DFT results

ZnBaSe2 (Pnma) / r²SCAN+rVV10 / calculated least direct gap 1.95 eV
K2CuV2O8 (P21) / r²SCAN+U / calculated least direct gap 1.43 eV
TaCsN2 (I-42d) / HSEsol / calculated least direct gap 3.32 eV / calculated band gap with spin-orbit coupling 3.17 eV / density 6.90 g/cm³ / energy above competing phases -184 meV/atom [experiment: TaCsN2 (Fd-3m): band gap = 2.2 eV (powder, diffuse reflectance)]
InAl2P3 (Cmc21) / HSE / calculated least direct gap 2.76 eV / calculated band gap with spin-orbit coupling 2.51 eV
SnPd2Ba4O8 (Immm) / HSE / calculated least direct gap 2.10 eV / calculated band gap with spin-orbit coupling 1.57 eV / density 6.96 g/cm³ / energy above competing phases 44 meV/atom
Be3ZnSe4 (Pmn21) / r²SCAN+rVV10 / calculated least direct gap 3.48 eV
LaBO3 (C2/c) / HSE / calculated least direct gap 6.73 eV
Zn5O4S (Cmc21) / HSE / calculated least direct gap 2.56 eV